| compound | space group | theory | result | lab value |
|---|---|---|---|---|
| GaScYN3 | I4mm, no. 107 | GGA-PBEsol | density 5.647 g/cm³; average nearest-neighbor distance 2.129 Å; lattice parameter along the a axis 3.209 Å; length of lattice vector c 14.02 Å; mean bond length between the Ga site and its 6 nearest neighbours 2.311 Å | - |
| barium aluminum tantalate | P4/mmm, no. 123 | GGA-PBEsol | density 7.561 g/cm³; average nearest-neighbor distance 2.127 Å; lattice parameter along the a axis 3.992 Å; length of lattice vector c 7.972 Å; mean bond length between the Al site and its 6 nearest neighbours 2.002 Å | - |
| MnFeO2 | C2/m, no. 12 | GGA-PBEsol | density 5.976 g/cm³; average nearest-neighbor distance 2.117 Å; lattice parameter along the a axis 5.302 Å; lattice constant b 2.977 Å; length of lattice vector c 5.285 Å; β angle of the conventional unit cell 107.9 degrees | - |
| NbPb2BiO6 | Amm2, no. 38 | GGA-PBEsol | density 8.040 g/cm³; average nearest-neighbor distance 2.063 Å; lattice parameter along the a axis 8.020 Å; lattice constant b 6.329 Å; length of lattice vector c 6.610 Å; mean bond length between the Bi site and its 6 nearest neighbours 2.326 Å | - |
| LiAuTe | Cmcm | GGA-PBEsol | density 8.053 g/cm³; average nearest-neighbor distance 2.820 Å; lattice constant b 7.871 Å; mean bond length between the Li site and its 6 nearest neighbours 3.208 Å | - |
| WHfC2 | R-3m, no. 166 | GGA-PBEsol | density 14.43 g/cm³; average nearest-neighbor distance 2.212 Å; lattice parameter along the a axis 3.152 Å; length of lattice vector c 15.50 Å; mean bond length between the W site and its 6 nearest neighbours 2.191 Å | - |
| iron diantimonide | Pnnm, no. 58 | GGA-PBEsol | density 8.590 g/cm³; average nearest-neighbor distance 2.526 Å; lattice parameter along the a axis 5.775 Å; lattice constant b 6.429 Å; length of lattice vector c 3.118 Å; mean bond length between the Sb site and its 4 nearest neighbours 2.631 Å | density 8.27 g/cm³ (seinajokite, marcasite type), a = 5.825, b = 6.531, c = 3.195 Å (marcasite, X-ray diffraction, on the paper's own axes) |
| Li3KH8N4 | I-4, no. 82 | GGA-PBEsol | density 1.243 g/cm³; average nearest-neighbor distance 1.336 Å; lattice parameter along the a axis 5.008 Å; length of lattice vector c 13.21 Å; mean bond length between the K site and its 14 nearest neighbours 2.955 Å | - |
| BaKI3 | P4/mbm, no. 127 | r²SCAN | density 3.366 g/cm³; average nearest-neighbor distance 3.485 Å; lattice parameter along the a axis 9.068 Å; length of lattice vector c 6.685 Å; mean bond length between the Ba site and its 6 nearest neighbours 3.389 Å | - |
| body-centered cubic sodium | - | GGA-PBE | density 1.031 g/cm³; average nearest-neighbor distance 3.637 Å; lattice parameter along the a axis 4.199 Å; mean bond length between the Na site and its 8 nearest neighbours 3.637 Å | density 0.968 g/cm³ (near STP), a = 4.29 Å (cubic) |
| HfZr3O8 | Amm2, no. 38 | GGA-PBE | density 6.986 g/cm³; average nearest-neighbor distance 2.076 Å; lattice parameter along the a axis 3.617 Å; lattice constant b 7.232 Å; length of lattice vector c 10.54 Å; mean bond length between the Hf site and its 4 nearest neighbours 2.072 Å | - |
| LiYS2 | R-3m | GGA-PBEsol | density 3.389 g/cm³; average nearest-neighbor distance 2.692 Å; lattice parameter along the a axis 3.862 Å; length of lattice vector c 18.21 Å; mean bond length between the Y site and its 6 nearest neighbours 2.707 Å | a = 3.898, c = 18.56 Å |
| Zn2Cd2Se3Te | Pmm2 | GGA-PBE | density 5.332 g/cm³; average nearest-neighbor distance 2.570 Å; lattice parameter along the a axis 4.270 Å; lattice constant b 8.593 Å; length of lattice vector c 6.112 Å; mean bond length between the Zn site and its 4 nearest neighbours 2.555 Å | - |
| Pt3B | Pnma, no. 62 | r²SCAN | density 18.63 g/cm³; average nearest-neighbor distance 2.147 Å; lattice parameter along the a axis 5.511 Å; lattice constant b 7.797 Å; length of lattice vector c 4.945 Å; mean bond length between the Pt site and its 2 nearest neighbours 2.191 Å | - |
| Hf2ZrPb3O9 | Amm2, no. 38 | GGA-PBEsol | density 9.464 g/cm³; average nearest-neighbor distance 2.097 Å; lattice parameter along the a axis 4.103 Å; lattice constant b 17.48 Å; length of lattice vector c 5.939 Å; mean distance between the Hf site and its first-shell neighbors 2.068 Å | - |
| Ti2RbCP | P4mm, no. 99 | GGA-PBEsol | density 3.298 g/cm³; average nearest-neighbor distance 2.340 Å; lattice parameter along the a axis 4.038 Å; length of lattice vector c 6.921 Å; mean distance between the Rb site and its first-shell neighbors 3.001 Å | - |